Simulation summary

cubic BaSrZnAg [F-43m, No. 216]
functional: r2SCAN
electron-phonon resistivity at 300 K: 37.2 μΩ-cm

monoclinic InAuAs2 [P2/m, No. 10]
functional: PBEsol
electron-phonon resistivity at 300 K: 23.4 μΩ-cm

tetragonal Cu3Ag [I4/mmm, No. 139]
functional: PBEsol
electron-phonon resistivity at 300 K: 2.1 μΩ-cm

HfZrMoGa [P4mm]
functional: PBEsol
electron-phonon resistivity at 300 K: 25.8 μΩ-cm

monoclinic Ru3Rh2Al5 [P2/m, No. 10], on the lattice of Ru3Ni2Al5
functional: r2SCAN
electron-phonon resistivity at 300 K: 7.9 μΩ-cm

ScRh2Si2 [I4/mmm], on the lattice of ScCu2Si2
functional: r2SCAN
electron-phonon resistivity at 300 K: 12.0 μΩ-cm

tetragonal Au5Cu3 [P4/mmm, No. 123]
functional: PBEsol
electron-phonon resistivity at 300 K: 3.4 μΩ-cm

cubic CaZn2In [Fm-3m, No. 225]
functional: PBEsol
electron-phonon resistivity at 300 K: 9.2 μΩ-cm

orthorhombic BaCu [Cmcm, No. 63]
functional: PBEsol
electron-phonon resistivity at 300 K: 31.2 μΩ-cm

hexagonal HfTaCS [P-6m2, No. 187]
functional: r2SCAN
electron-phonon resistivity at 300 K: 32.7 μΩ-cm

cubic ZrRuRhGa [F-43m, No. 216]
functional: r2SCAN
remark: doubtful
electron-phonon resistivity at 300 K: 17.6 μΩ-cm

rhombohedral Mo3N2 [R-3c, No. 167]
functional: r2SCAN
electron-phonon resistivity at 300 K: 47.7 μΩ-cm

cubic CaLaInSn [F-43m, No. 216]
functional: PBEsol
electron-phonon resistivity at 300 K: 49.8 μΩ-cm

hexagonal Sc3CoAl3Sn2 [P-62m, No. 189], on the lattice of Sc3CoAl3Ge2
functional: r2SCAN
electron-phonon resistivity at 300 K: 22.6 μΩ-cm

hexagonal Hf2AlO [P63/mmc, No. 194], on the lattice of Ti2AlO
functional: r2SCAN
electron-phonon resistivity at 300 K: 30.5 μΩ-cm

LiNiAl2 [Fm-3m]
functional: r2SCAN
electron-phonon resistivity at 300 K: 4.9 μΩ-cm

Ca2PdZn3 [R-3m]
functional: r2SCAN
electron-phonon resistivity at 300 K: 16.3 μΩ-cm

trigonal SrMgCu2Si2 [P-3m1, No. 164], on the lattice of SrMgPt2Si2
functional: r2SCAN
electron-phonon resistivity at 300 K: 21.5 μΩ-cm

tetragonal tantalum monosulfide (TaS) [I41md, No. 109]
functional: r2SCAN
electron-phonon resistivity at 300 K: 42.3 μΩ-cm

tetragonal ordered Hf1.5Zr0.5Pd [P4mm, No. 99]
functional: r2SCAN
electron-phonon resistivity at 300 K: 20.9 μΩ-cm

tetragonal Ba2MgAl7 [P-4m2, No. 115]
functional: PBEsol
electron-phonon resistivity at 300 K: 25.3 μΩ-cm

hexagonal TiNiCuAl [P-6m2, No. 187], on the lattice of ZrNiCuAl
functional: PBEsol
electron-phonon resistivity at 300 K: 76.2 μΩ-cm

orthorhombic osmium diboride, +2% biaxial strain in the (001) plane, other dimensions held
functional: r2SCAN
electron-phonon resistivity at 300 K: 33.3 μΩ-cm
observed: unstrained OsB2 (orthorhombic, Pmmn): resistivity 36 μΩ cm (ceramic, 300 K, four-probe ac resistivity)

hexagonal LaZrSi3 [P63/mmc, No. 194], on the lattice of LaTaSi3
functional: PBEsol
electron-phonon resistivity at 300 K: 23.7 μΩ-cm

YTiPt [P4/nmm]
functional: PBEsol
electron-phonon resistivity at 300 K: 42.4 μΩ-cm

rhombohedral TaWMoN3 [R3, No. 146]
functional: r2SCAN
electron-phonon resistivity at 300 K: 33.9 μΩ-cm

rhombohedral Ca2Pd3Cu [R-3m, No. 166]
functional: r2SCAN
electron-phonon resistivity at 300 K: 10.0 μΩ-cm

tetragonal SrCu2In2 [I4/mmm, No. 139]
functional: r2SCAN
electron-phonon resistivity at 300 K: 11.1 μΩ-cm

hexagonal Ti3AgN [P63/mmc, No. 194]
functional: PBEsol
electron-phonon resistivity at 300 K: 64.5 μΩ-cm

orthorhombic Mo2Ru3Ag2Rh [Amm2, No. 38]
functional: r2SCAN
electron-phonon resistivity at 300 K: 30.0 μΩ-cm

HfNbC2 [R-3m], +1% biaxial strain in the (11-20) plane
functional: PBEsol
electron-phonon resistivity at 300 K: 19.6 μΩ-cm

trigonal CaMgPd2Si2 [P-3m1, No. 164], on the lattice of CaMgPd2Ga2
functional: r2SCAN
electron-phonon resistivity at 300 K: 20.2 μΩ-cm